Within SOGGA, SnSb2S2Te2 in R3m (remark: doubtful: it includes the strain energy of another functional's geometry) is found to have an energy of formation of -0.21 eV per atom.

Ca4La4IrRu in I4/mmm was studied in HSE06, where its calculated band gap equals 0.00 eV.

AgCuAl2Te4 in I-4 (+2% biaxial strain in the (100) plane) was studied in r²SCAN+rVV10+SOC, where its energy relative to the unstrained cell equals 4.300 meV/atom and its mean in-plane stress, positive in tension equals 1.183 GPa.

Within PBEsol+SOC, MnGa2 in P6/mmm is found to have a density of states within about 0.4 eV of the Fermi level of 0.638 states/eV per atom, a largest spin moment on one atom of 3.434 μB and a largest orbital moment on one atom, in size of 0.033 μB.

Within AM05, V5W3 in Cmmm is found to have a density of states within about 0.2 eV of the Fermi level of 1.092 states/eV per atom.

Within PBEsol, ZnGa4P4S in R3m (+1.5% biaxial strain in the (11-20) plane) is found to have a static permittivity of 12.4.

Within PET-MAD-S 1.6 (machine-learned potential), In2AlGaS4 in I-42m (on the lattice of In2AlGaSe4) (remark: without LO-TO splitting) is found to have a top optical phonon of 451 cm⁻¹.

sodium stannate in C2/c was studied in PBEsol, where its volume equals 14.7 Å³ per atom.

Within vdW-DF3-opt2, Nb3ReS8 in R3m is found to have a volume of 18.5 Å³ per atom.

Within r2SCAN, ZnAl2SnBi4 in I-42m (remark: without LO-TO splitting) is found to have a top optical phonon of 290 cm⁻¹.

GeSi7 in R3m was studied in SevenNet-0 (machine-learned potential), where its volume equals 20.8 Å³ per atom.

LiAlC2O6 in R-3 was studied in PBEsol (remark: doubtful), where its hole mass (harmonic mean over directions) equals 3.348 m_e.

Within r²SCAN+D3(BJ), Sn4TiS4Se6 in P3m1 (at 2 GPa) is found to have a volume of 22.9 Å³ per atom.

In the lab, unstrained CdS (F-43m) shows a volume of 24.81 Å³/atom (diffraction). rock-salt cadmium sulfide (+1% uniaxial strain along [110]) was studied in PBEsol, where its volume equals 19.8 Å³ per atom.

Au2Ga2TeSe3 in C2 was studied in HSE06, where its energy of formation equals -0.39 eV per atom.

As measured, unstrained Li (Im-3m) has a volume of 21.05 Å³/atom (20 K, diffraction). Within HISS, body-centered cubic lithium (-1.2% uniaxial strain along [001]) is found to have a volume of 21.4 Å³ per atom.

Sr2Pb in Fm-3m was studied in r2SCAN, where its elastic constant C44 equals 13.85 GPa, its Poisson's ratio (Hill average) equals 0.229, its longitudinal speed of sound in a polycrystal equals 3.128 km/s, its transverse speed of sound in a polycrystal equals 1.854 km/s and its elastic Debye temperature equals 173.6 K.

cubic scandium nitride (+1.5% biaxial strain in the (110) plane) was studied in AM05, where its density of states within about 0.2 eV of the Fermi level equals 0.025 states/eV per atom.

Within HSE12+SOC, La2PdIrMg4 in Amm2 is found to have a density of states within about 0.2 eV of the Fermi level of 0.450 states/eV per atom.

Mg3ZnTe4 in Cm was studied in PBEsol, where its energy of formation equals -0.70 eV per atom.

In experiments on unstrained Mg3N2 (anti-bixbyite, Ia-3), the band gap is 2.8 eV. Within HSE12, magnesium nitride in P63/mmc (-2.25% biaxial strain in the (0001) plane) is found to have a calculated band gap of 3.04 eV.

Al5P4Sb in Cm was studied in r2SCAN, where its energy of formation equals -0.61 eV per atom.

In the lab, unstrained ZnO (P63mc) shows a volume of 11.90 Å³/atom (293 K, diffraction). Within PET-OMAD-S (machine-learned potential), BCT-zinc oxide (+0.8% uniaxial strain along [001]) is found to have a volume of 12.4 Å³ per atom.

PdPtTe2 in C2/m was studied in r2SCAN, where its calculated band gap equals 0.00 eV.

Within LDA, Sc4HfZrIn2 in I4/mmm is found to have an energy of formation of -0.29 eV per atom.

Within r2SCAN, SrMg5Te6 in C2/m is found to have a hole mass (harmonic mean over directions) of 0.353 m_e.

HfZrZnN in C2/m was studied in HSE06, where its density of states within about 0.4 eV of the Fermi level equals 0.326 states/eV per atom and its energy of mixing from Hf2ZnN and Zr2ZnN in the R-3m structure equals -5.402 meV/atom.

CaPd3ZnAl in P2/m was studied in r²SCAN+rVV10, where its calculated band gap equals 0.00 eV.

Within LDA, MoSi in P4/nmm is found to have a lowest optical phonon at the zone centre (negative if imaginary) of 224.5 cm⁻¹.

Within r2SCAN, KSr2Nb3O10 in P4/mmm is found to have a mean electron mass of 0.44 electron masses.

Within SG4, ScTaGa in P4/nmm is found to have a volume of 19.0 Å³ per atom.

ZrTiSn in P4/nmm was studied in vdW-DF3-opt2, where its density of states within about 0.2 eV of the Fermi level equals 0.979 states/eV per atom.